CaZn5O6 (calcium zinc oxide) (space group P3m1, trigonal) was studied in MACE-MPA-0 (machine-learned potential), where its elastic constant C44 equals 3.42 GPa and its Poisson's ratio (Hill average) equals 0.433.
MgHgPt3Si (magnesium mercury platinum silicide) (space group R3m, rhombohedral) was studied in r²SCAN+D3(BJ), where its energy of formation equals -0.59 eV per atom.
Within optB86b-vdW, A15 SnV3 is found to have a computed band gap of 0.00 eV. In experiments on it, the band gap is 0 eV (a metal, no gap).
Hg2GeSe4 (space group I-42m) was studied in SCAN0, where its computed smallest direct gap equals 2.066 eV and its median energy of the optical transitions equals 5.481 eV. Measurements on Hg2GeSe4 (low-temperature tetragonal, I-4) find a band gap of 1.17 eV.
MoWS2Se2 (space group R3m, rhombohedral) was studied in vdW-DF-cx, where its computed band gap equals 0.82 eV. Experimentally, MoWS2Se2 (alloy, P63/mmc) has an optical gap of 1.74 eV (nanostructure, UV-Vis absorbance).
Within HSE06, quadruple perovskite Sn4Cu3SrO12 is found to have a net moment of 0.15 μB per atom.
Within HSE06, tetragonal SrHfO3 (space group I4/mcm) (-0.75% uniaxial strain along [110]) is found to have a computed smallest direct gap of 5.702 eV, an energy relative to the unstrained cell of 0.750 meV/atom and a uniaxial stress, positive in tension of -2.165 GPa. Experiment gives SrHfO3 (Pnma) a band gap of 6.1 eV (film, spectroscopic ellipsometry).
Within PBEsol, Mg2V3O8 (magnesium vanadium oxide) (space group C2/m, monoclinic) (+3% biaxial strain in the (001) plane) is found to have a net moment of 0.08 μB per atom.
Within r2SCAN, Ti15In6Bi2As (space group Fmmm) is found to have a volume of 18.3 Å³ per atom.
Nb2MoO8 (niobium molybdenum oxide) (space group Cmm2, orthorhombic) (at 5 GPa) was studied in HSE06, where its computed band gap equals 2.51 eV.
Within r2SCAN, VNi2Pb intermetallic (space group P21/m, monoclinic) is found to have a density of 10.49 g/cm³, a mean distance to the nearest neighbour of 2.499 Å, a lattice constant a of 5.488 Å, a lattice constant b of 3.372 Å, a lattice constant c of 6.479 Å and a β of the conventional cell of 97.27 °.
CdClI (space group P2/m, monoclinic) was studied in PBEsol+D3, where its energy of formation equals -1.23 eV per atom.
In2Sn3S3Te3 (space group R3m) was studied in r²SCAN+rVV10, where its computed band gap equals 0.00 eV.
Within PBEsol, Hf8Zn (space group I4/mmm) is found to have a density of 13.38 g/cm³, a mean distance to the nearest neighbour of 3.051 Å, a lattice constant a of 9.339 Å, a lattice constant c of 4.250 Å and a mean distance from the Hf site to its 14 nearest neighbours of 3.246 Å.
Within PBEsol, HfZr4Zn intermetallic (space group P4/mmm, tetragonal) (-0.75% biaxial strain in the (100) plane) is found to have a density of states within about 0.2 eV of the Fermi level of 1.200 states/eV per atom, an energy relative to the unstrained cell of 1.183 meV/atom and a mean in-plane stress, positive in tension of -1.169 GPa.
BiGaO3 (bismuth gallium oxide) (space group R-3c, rhombohedral) was studied in PBEsol, where its mean electron mass equals 0.42 electron masses.
C8H6N2O2Te4 (space group P-1, triclinic) (at 1.5 GPa) was studied in rVV10, where its volume equals 13.4 Å³ per atom.
Within MACE-MPA-0 (machine-learned potential), MnPdGa2 intermetallic (space group P4/mmm, tetragonal) (remark: not the ground state) is found to have an elastic constant C44 of 55.93 GPa, a Poisson's ratio (Hill average) of 0.396, a longitudinal speed of sound in a polycrystal of 4.088 km/s, a transverse speed of sound in a polycrystal of 1.699 km/s and an elastic Debye temperature of 234.9 K.
CrFe6Ge6 (chromium iron germanide) (space group P6/mmm, hexagonal) was studied in PBEsol+DMFT, where its largest lasting moment of a d shell in the paramagnet equals 3.981 μB and its largest instantaneous moment of a d shell equals 4.128 μB.
Within PET-OMat-S (machine-learned potential), RbPbRhF6 (space group F-43m) (at 6 GPa) is found to have a volume of 14.0 Å³ per atom.
Within HSE06, IrPd2 intermetallic (space group I4/mmm, tetragonal) (at 4 GPa) is found to have a density of states within about 0.2 eV of the Fermi level of 1.084 states/eV per atom and a mean Fermi velocity of 5.209 10⁵ m/s.
Within MACE-MPA-0 (machine-learned potential), HgCd3S2Te2 (space group R3m, rhombohedral) is found to have a shear modulus (Hill average) of 13.43 GPa, a Young's modulus (Hill average) of 36.16 GPa, an elastic constant C11 of 60.71 GPa, an elastic constant C12 of 29.03 GPa, an elastic constant C13 of 26.59 GPa and an elastic constant C33 of 68.39 GPa.
Within GLLB-SC, BaNa2GeSSe3 (space group Cm) (+2% biaxial strain in the (001) plane, other dimensions held) is found to have a hole mass (harmonic mean over directions) of 1.214 m_e.
PbGe8C (space group R3m) was studied in MACE-MPA-0 (machine-learned potential), where its bulk modulus equals 57 GPa.
Within LDA, fergusonite YNbO4 (space group C2/c) is found to have a mean electron mass of 1.21 electron masses.
BaBi2HfO6 (barium bismuth hafnium oxide) (space group R3, rhombohedral) was studied in HSE06, where its computed smallest direct gap equals 4.191 eV.
Within rev-vdW-DF2, S (space group Cmcm) (at 6 GPa) is found to have a volume of 19.4 Å³ per atom. Experimentally, S (Fddd) at ambient pressure has a volume of 26.15 Å³/atom (293 K, diffraction).
ZnHg2STe2 (space group I-4m2, tetragonal) was studied in PET-MAD-S 1.6 (machine-learned potential), where its elastic constant C44 equals 26.61 GPa, its Poisson's ratio (Hill average) equals 0.325, its longitudinal speed of sound in a polycrystal equals 3.203 km/s, its transverse speed of sound in a polycrystal equals 1.631 km/s and its elastic Debye temperature equals 175.4 K.
Ga5In2P6Sb (space group R3m, rhombohedral) was studied in r2SCAN, where its density equals 4.580 g/cm³, its mean distance to the nearest neighbour equals 2.397 Å, its lattice constant a equals 4.014 Å, its lattice constant c equals 69.06 Å and its mean distance from the P site to its 4 nearest neighbours equals 2.438 Å.
Sc5SiS4 (space group I4/m, tetragonal) was studied in PET-OMAD-S (machine-learned potential), where its elastic constant C44 equals 36.60 GPa, its Poisson's ratio (Hill average) equals 0.261, its longitudinal speed of sound in a polycrystal equals 6.944 km/s, its transverse speed of sound in a polycrystal equals 3.949 km/s and its elastic Debye temperature equals 501.9 K.
Within MS2, CaMn2O5 (calcium manganese oxide) (space group Pmmn, orthorhombic) is found to have a largest spin moment on one atom of 2.523 μB.
ScLuH2ClI3 (space group P3m1, trigonal) was studied in rVV10, where its computed smallest direct gap equals 2.055 eV.